Q: What does r2SCAN give for orthorhombic Cu2 In1 Sn1 (Pmc2₁, orthorhombic)?
A: The energy of formation is 0.05 eV/atom.

Q: What does MGGAC give for tetragonal Ba2 Cu3 O6 Sm1 (P4/mmm, tetragonal)?
A: The calculated band gap is 0.00 eV.

Q: What does PBEsol+D3 give for BiSb6As (R3m)?
A: The energy of formation is 0.03 eV/atom.

Q: What does HSE06 give for the (010) surface of LaTaN2O (P21/m) (7.8 Å film)?
A: The calculated smallest direct gap is 3.748 eV.
Experimentally, bulk LaTaN2O (alloy, Imma) has a band gap of 2.0 eV (optical measurement).

Task: estimate the HSE06 result for tetragonal Ge3 Mg4 Sr1 (P4/mmm, tetragonal).
Answer: density of states within about 0.4 eV of the Fermi level 0.114 states/eV per atom

Q: What does MS-B86bl give for KSrBr3 (Cmcm) (remark: doubtful: it includes the strain energy of another functional's geometry)?
A: The energy of formation is -2.04 eV/atom.

Task: estimate the HSEsol result for a (100) surface slab of Ca4 Ge1 S5 (about 9 Å thick (on the ordered crystal's own axes), with Cd for the outermost Ca).
Answer: ionization energy 5.47 eV

Task: estimate the r2SCAN result for v_La (q = 0) (next to 9 Te) in tetragonal La4 Sb1 Te7 (P4̄m2, tetragonal) (24-atom cell, from the pure elements).
Answer: defect formation energy 6.23 eV

Q: What does PBEsol give for tetragonal ordered Mg₀.₄Cd₀.₂Zn₀.₄Se (I4̄m2, tetragonal)?
A: The mean electron mass is 0.12 m_e.

Q: What does PBEsol give for tetragonal Al1 Na1 Se2 (I4̄2d, tetragonal) (remark: without LO-TO splitting)?
A: The top optical phonon is 379 cm-1.

Q: What does PBEsol give for Al_Ni (next to 6 Cu and 6 Ni) in trigonal Co1 Cu2 Ni1 (P3m1, trigonal) (12.5% Al)?
A: The density of states within about 0.4 eV of the Fermi level is 0.702 states/eV per atom, the spin polarisation near the Fermi level is -32.62 %, the net spin moment of the cell is 14.73 μB and the largest spin moment on one atom is 1.676 μB.

Q: What does LDA give for v_Rb (q = 0) in cubic Bi1 K2 Rb1 (Fm3̄m, cubic) (32-atom cell)?
A: The calculated gap between filled and empty levels is 0.000 eV and the calculated widest gap near the Fermi level is 0.239 eV.